Simulation summary

defect chalcopyrite HgAl2Se4 (I-4), -3% biaxial strain in the (110) plane
functional: DFT-PBEsol
calculated band gap: 1.3 eV

In3GaAs3Bi (Amm2)
functional: PW91
volume: 31 Å³/atom

ScGe2SbTe5 (P3m1)
functional: MACE-MPA-0 (machine-learned potential)
remark: doubtful: it includes the strain energy of another functional's geometry
energy of formation: -0.4 eV/atom

scandium indium aluminum nitride Sc3In2Al3N8 (Cm)
functional: DFT (LDA)
remark: doubtful
mean electron mass: 0.71 m_e

ordered Ga0.5Al0.5Sb (R3m)
functional: DFT-PBE
mean electron mass: 0.04 m_e

TiSi2-type titanium digermanide, -2.25% biaxial strain parallel to (001), zero out-of-plane strain
functional: PET-OMat-S (machine-learned potential)
energy relative to the unstrained cell: 12.29 meV/atom
mean in-plane stress, positive in tension: -5.715 GPa

hafnium tungsten oxide HfWO5 (I4mm), at the lattice parameters of TiWO5
functional: HSEsol
calculated band gap: 3.0 eV

calcium zinc oxide CaZn3O4 (Amm2), +2% biaxial strain parallel to (010), zero out-of-plane strain
functional: DFT (r2SCAN)
mean distance to the nearest neighbour: 2.012 Å
shortest distance from O to its first shell of neighbours: 1.958 Å
longest distance from O to its first shell of neighbours: 2.287 Å

anti-K2NiF4-type Ca4Bi2O
functional: DFT (LDA)
lowest optical phonon at the zone centre (negative if imaginary): 61.74 cm⁻¹

BaCaTi2O6 (Pm)
functional: DFT (LDA)
calculated smallest direct gap: 2.156 eV

MnFe2Pd3 (Pmmm)
functional: MACE-MPA-0 (machine-learned potential)
energy of formation: -0.1 eV/atom

ordered AlAs0.5Sb0.5 (Pmm2)
functional: DFT-PBEsol
energy of formation: -0.2 eV/atom

zinc-blende indium phosphide (F-43m), applied [110]–[001] shear of +1.2%
functional: DFT-PBEsol
mean distance to the nearest neighbour: 2.537 Å
shortest distance from In to its first shell of neighbours: 2.537 Å
longest distance from In to its first shell of neighbours: 2.546 Å

intermetallic ScMg3 (Pm-3m), at the lattice parameters of ScIn3
functional: DFT-PBE
remark: doubtful
mean Fermi velocity: 4.290 10⁵ m/s

Nb2Sn2S3Se5 (P3m1)
functional: DFT (r2SCAN)
remark: doubtful: it includes the strain energy of another functional's geometry
energy of formation: -0.5 eV/atom

Ba2Bi2O2Se3 (C2/m), uniaxial strain ε = -0.75% along [010]
functional: DFT-PBE
remark: doubtful: the result may have an error that comes from the set-up or the analysis
mean electron mass: 0.35 m_e

Ga4Se3S (P3m1)
functional: GW (G0W0 from PBE)
calculated band gap: 1.8 eV

copper indium aluminum telluride Cu2InAlTe4 (I-4)
functional: BLYP+D3
energy of formation: -0.3 eV/atom

intermetallic LaIr2 (Fd-3m)
functional: SevenNet-l3i5 (machine-learned potential)
volume: 19 Å³/atom
experimental value: volume = 18.92 Å³/atom (diffraction)

GeSSe, ultrathin sheet, at the lattice parameters of HfSSe
functional: DFT (LDA)
mean distance to the nearest neighbour: 2.469 Å
height between the outermost atoms: 2.938 Å
mean distance from the Ge site to its 6 nearest neighbours: 2.514 Å

potassium titanium molybdenum oxide K2TiMoO6 (P4/mmm), under 5 GPa
functional: PET-OMat-S (machine-learned potential)
volume: 12 Å³/atom

magnesium cadmium zinc sulfide Mg2CdZn3S6 (P3m1)
functional: PBE+D3(BJ)
calculated band gap: 1.8 eV

ordered In0.75Ga0.25S, ultrathin sheet
functional: DFT (r2SCAN)
calculated band gap: 2.4 eV

PdNi (Pm-3m)
functional: optB88-vdW
remark: doubtful: it includes the strain energy of another functional's geometry
energy relative to the C2/m structure: 35.53 meV/atom